Calculated properties

crystal  symmetry  case  theory  result  lab value
fresnoite (Ba₂O₈Si₂Ti)  -  -  DFT (PBEsol)  volumetric mass density 4.47 g/cm3; formation energy ΔE_cp relative to the most competing phases -7 meV/atom  density 4.43 g/cm³ (fresnoite)
Cu₃La₃Sb₄  I4̄3d, cubic  -  hybrid DFT (HSE06)  computed electronic band gap 0.53 eV  -
BaIO₆Tl  P312, trigonal  -  hybrid DFT (HSE06)  formation energy per atom -1.06 eV per atom  -
rock-salt scandium monosulfide  -  -  DFT (r2SCAN)  ω_log (r2SCAN) 16.0 meV; defect-free London length λ_L with the r2SCAN functional 40 nm; ξ_0 (clean limit, r2SCAN) 62 nm; relative spread of the superconducting gap Δ_k across the Fermi surface in r2SCAN 54 %; r2SCAN-calculated λ × mean-squared phonon energy 327 meV²  -
arsenopyrite-type RuSbTe  P2₁/c, monoclinic  -  AMSET without the carriers' screening of phonons (r2SCAN's bands fitted to HSE06's, with spin-orbit coupling)  n-type carrier mobility at 300 K computed with AMSET 13 cm²/Vs; AMSET-calculated power factor (PF) at 300 K, maximised over electron concentration 23.9 μW/(cm K²); AMSET thermopower at n = 10¹⁹ cm⁻³ and T = 300 K -469 uV/K; peak n-type ZT at 300 K with an assumed lattice thermal conductivity 0.43; AMSET-calculated n-type mobility at 300 K along the axis with the second-highest mobility 11 cm²/Vs; polar optical phonon scattering rate of electrons in the pure crystal at 300 K 43.5 per ps  -
Hf₂O  P3̄1m, trigonal  -  phonons alone in r2SCAN, at 300 K  mean free path of conduction electrons at 300 K with the r2SCAN meta-GGA 9.3 nm  -
wurtzite-stannite Ag₂GeHgS₄  -  (010) facet  r2SCAN+rVV10  surface energy γ 0.33 J/m²  -
Ca₃O₇Ti₂  Cmc2₁, orthorhombic  compare: mixture  DFT (PBEsol)  DFT energy gap at the PBEsol level 2.53 eV  band gap 3.94 eV (single crystal, 300 K, optical absorption)